First-principles data

Calculations on the dissociation step *Mo(CO)5 → *Mo(CO)4 + *CO on the (111) facet of Mo with rev-vdW-DF2 (remark: this method missed its lab check) yield a transition-state energy relative to the adsorbed reactant of 0.13 eV.

Calculations on an adatom of O on free-standing monolayer WS2 (2H) under 2% biaxial compression with HSE06 (remark: such sites, shapes and spins missed their lab check) yield an elevation of the oxygen atom above the sheet's outer plane of atoms with charge -1 of 1.48 Å and an atomic charge of O by Bader partitioning, total charge -1 of -1.27 e.

Calculations on the P_Al defect in alpha-Al2O3 (charge +2, C3 symmetry) with HSE06 at r²SCAN's lattice yield an average P–O bond length over 3 bonds to the defect P of 1.685 Å.

With rev-vdW-DF2//PBE0-D3(BJ), we obtain for the gas-phase reaction TiCl4 → TiCl3 + Cl a Δ_rH(298 K) of 417.6 kJ/mol.

With binary-encounter-Bethe (BEB) theory on Hartree-Fock orbitals with an ωB97M-V threshold, we obtain for gaseous LaCl2(NHMe) (name: dichloro(methylamido)lanthanum) (remark: not checked against measurements; Hartree-Fock's electronic state may differ from DFT's) a total ionisation cross section σ_ion for 10 eV electrons of 0.175 Å², a total ionisation cross section σ_ion for 12 eV electrons of 0.635 Å², a total ionisation cross section σ_ion for 15 eV electrons of 3.00 Å², a total ionisation cross section σ_ion for 20 eV electrons of 6.88 Å², a total ionisation cross section σ_ion for 30 eV electrons of 11.8 Å² and a total ionisation cross section σ_ion for 50 eV electrons of 15.9 Å².

With r2SCAN, we obtain for CaNi2Si [P63/mmc, #194] a cell length a of 3.9624 Å and a unit cell dimension c of 9.8338 Å. Measurements on CaNi2Si (P63/mmc) find a = 4.004, c = 9.886 Å.

Calculations on the gas-phase dissociation As(NH2)⁻ → As⁻ + NH2 with ωB97M-V//ωB97X-D3(BJ) (remark: not checked against measurements) yield a dissociation energy D_0 of 2.56 eV.

Calculations on rutile TiO2 with 1 Mg for Ti and 1 O vacancy in 8 formula units (lowest arrangement found, (110) film at +2% biaxial strain, space group P1, the ideal rutile cell's axes a ≤ b) with PBEsol (remark: not checked against measurements; for one orientation of the dopants; undoped rutile TiO2 comes out much too soft; includes local shifts around the defects) yield an average Ti polar off-centering along a of 0.037 Å, an average polar displacement of Ti along b of 0.051 Å and a mean polar off-centring of titanium along the c axis of 0.066 Å.